crystal & symmetry & system & theory & bulk modulus [GPa] & experiment \\
\hline
BaCdGe & P6$_3$/mmc & - & r²SCAN & 40 & - \\
NbKrBr$_5$ & P-1 & spin-restricted & r2SCAN+rVV10 & 10 & - \\
strontium chromium rhenium oxide (Sr$_2$CrReO$_6$) & Fm-3m & - & r²SCAN & 188 & bulk modulus 170 GPa (powder, 295 K, energy-dispersive synchrotron XRD in a diamond anvil cell) \\
FeSbTe & P2$_1$/c & - & r²SCAN & 102 & - \\
MnFe & P4/mmm & - & GGA-PBE & 185 & - \\
Th$_2$NiC$_2$ & I4/mmm & - & r²SCAN & 138 & - \\
rubidium calcium tantalate (RbCa$_2$Ta$_3$O$_{10}$) & P4/mmm & - & r2SCAN+rVV10 & 109 & - \\
Mo$_9$H & I-4m2 & - & r²SCAN & 269 & - \\
ordered In$_{1.5}$Al$_{0.5}$Te$_3$ & Pm & - & r²SCAN & 15 & - \\
sodium periodate (NaIO$_4$) & P-1 & - & GGA-PBE & 6 & - \\
TiNiAl$_2$ & Cmcm & - & r²SCAN & 140 & - \\
Ca$_3$Ag$_4$Pb$_2$ & P-6m2 & - & r²SCAN & 48 & - \\
Li$_3$OsIr$_2$ & P6$_3$/mmc & - & r²SCAN & 160 & - \\
NaScS$_2$ & R-3m & - & r²SCAN & 57 & - \\
Mg$_2$CrN$_3$ & Cmc2$_1$ & - & r²SCAN & 103 & - \\
CdSi$_2$Te & P222$_1$ & - & r²SCAN & 53 & - \\
strontium cyanamide (SrCN$_2$) & I4/mcm & - & r²SCAN & 73 & - \\
ordered Zr$_{0.5}$Ti$_{0.5}$F$_3$ & Fm-3m & - & GGA-PBE & 82 & - \\
Pd3Pb & Pm-3m & - & r²SCAN & 146 & - \\
Na$_2$H(OH) & Pma2 & - & GGA-PBE & 17 & - \\
Ba$_2$TbO$_3$I & P4/nmm & - & r2SCAN+rVV10 & 45 & - \\
RbNi$_2$AsP & P4/nmm & - & r²SCAN & 43 & - \\
dysprosium chromite (DyCrO$_3$) & Pnma & - & GGA-PBE & 191 & - \\
EuPdBi & P6$_3$mc & - & r²SCAN & 60 & - \\